DFT results

CuFeP2O7 (P1) was studied in r2SCAN+U, where its volume equals 11.0 A^3/atom. As measured, Ba3Ho4O9 (R3) has a volume of 16.86 Å³/atom (diffraction). Within r²SCAN, the barium holmium oxide Ba3Ho4O9 (R32) is found to have a volume of 16.8 A^3/atom. Measurements on Sr2RuO4 (I4/mmm) find a volume of 13.60 Å³/atom (diffraction). Within r²SCAN, layered perovskite SRO214 is found to have a volume of 13.7 A^3/atom. Within r²SCAN, BiSc(BO3)2 (R-3) is found to have a volume of 11.4 A^3/atom. Within r²SCAN, the barium iron nitride Ba3FeN3 (P63/m) is found to have a volume of 22.6 A^3/atom. As measured, RbCd(CO3)F (P-6c2) has a volume of 15.23 Å³/atom (293 K, diffraction). RbCd(CO3)F (P-6c2) was studied in r²SCAN, where its volume equals 15.3 A^3/atom. Within r²SCAN, the lithium neodymium titanium oxide LiNdTiO4 (P4/nmm) is found to have a volume of 12.0 A^3/atom. Ba2OI2 (Ibam) was studied in r2SCAN+rVV10, where its volume equals 35.4 A^3/atom.